- tetragonal SbGa₂AlN₄ (space group P-42m): DFT (PBEsol) density of states within about 0.2 eV of the Fermi level 0.277 states/eV per atom
- rhombohedral ordered Ga₀.₅Al₁.₅O₃ (space group R-3): MACE-MPA-0+D3(BJ) (machine-learned potential) elastic constant C44 72.57 GPa
- rhombohedral Ti₄C₃ (space group R3m), uniaxial strain ε = +2% along [0001]: DFT (PBEsol) mean transverse strain -0.276 %
- monoclinic ordered In₀.₅Ga₀.₅N (space group Cm), shear strain of +3.6% between the [100] and [010] directions: PBE0@PBE computed smallest direct gap 2.047 eV [measured: In0.5Ga0.5N (alloy, wurtzite, P63mc): band gap = 1.75 eV (film, 295 K, optical absorption)]